DFT results

PET-OMat-S+D3(BJ) (machine-learned potential) run on krypton (#225) finished: cell volume per atom = 52 Å³/atom
MS1 run on C2H6Br5SeTa (Cmc21) (remark: doubtful: it includes the strain energy of another functional's geometry) finished: heat of formation = -0.5 eV atom⁻¹
LAK run on AlInIr2Ti2Mg2 (#115), (001) in-plane biaxial strain of +0.5% finished: mh* (harmonic average over directions) = 0.653 m0, median of the optical transition energies = 2.846 eV
vdW-DF-cx run on silver gallium ditelluride (#115) finished: Hill shear modulus = 17.10 GPa, aggregate Young's modulus Y (VRH) = 46.70 GPa, C11 = 75.61 GPa, C12 = 39.29 GPa, C13 = 53.65 GPa, C33 = 82.11 GPa
r²SCAN run on beta-barium borate, -2% [0001] uniaxial strain finished: lowest zone-center optical phonon frequency (negative if imaginary) = 58.93 cm-1, mean high-frequency relative permittivity = 2.717, zero-frequency electronic refractive index (directional average) = 1.648, birefringence n∥ − n⊥ relative to the optic axis = -0.117 [expt.: unstrained BaB2O4 (β, R3c): refractive index 1.66 (single crystal), size of the birefringence 0.1127 (at 1064 nm)]
HSE06 run on tetragonal potassium niobium oxide, (110) in-plane biaxial strain of -1% finished: a = 3.948 angstrom, cell length c = 4.092 angstrom, mass per unit volume = 4.686 g/cc, nearest-neighbor distance averaged over all atoms = 2.078 angstrom, shortest Nb–X distance (X in the first shell) = 1.830 angstrom, maximum distance from Nb to its first-shell neighbors = 2.262 angstrom [expt.: unstrained KNbO3 (Amm2): density 4.59 g/cm³ (298 K); unstrained KNbO3 (tetragonal perovskite, P4mm): a = 3.997 Å]
r2SCAN+SOC run on cubic BaFeO3 (Pm-3m) finished: N(E) within ~0.2 eV of EF = 0.138 states/eV per atom, maximum atom-resolved spin moment = 3.449 μB, maximum on-site orbital magnetic moment (absolute value) = 0.015 μB
PBEsol run on Mo (Fm-3m) finished: cell volume per atom = 16 Å³/atom [expt.: Mo (Im-3m): volume 15.57 Å³/atom (diffraction)]
PET-OMat-S (machine-learned potential) run on Ga2Hf7O6 (#12) finished: cell volume per atom = 14 Å³/atom
PBEsol run on SrIrNi (Imma) finished: lowest zone-center optical phonon frequency (negative if imaginary) = 76.90 cm-1
AM05 run on CaOF (#12) finished: average electron effective mass = 1.47 m0
r²SCAN run on anti-K2NiF4-type Bi2Ca4O finished: a = 4.743 angstrom, cell length c = 16.52 angstrom, mass per unit volume = 5.309 g/cc, nearest-neighbor distance averaged over all atoms = 2.714 angstrom [expt.: a = 4.719 Å]